[DFT-PBE] tetragonal Co3Fe2Ni2 (space group I4mm): mean atomic volume = 11 Å³/atom
[CHGNet 0.3.0 (machine-learned potential)] tetragonal Al2CoPt (space group P4/mmm), ε_biax = +2% in the (001) plane, all other strains zero: elastic strain energy = 12.10 meV per atom, mean in-plane stress σ∥ (positive = tensile) = 6.781 GPa
[GW (G₀W₀@PBE)] MgZn2O3 (space group P3m1), at 16 GPa: computed lowest direct band-gap energy E_dir = 3.057 eV; vs measured: MgZn2O3 (alloy, P63mc): band gap 3.99 eV (film, optical transmission)
[DFT-PBEsol] tetragonal CSeV6Zn2 (space group P4/mmm): mean atomic volume = 15 Å³/atom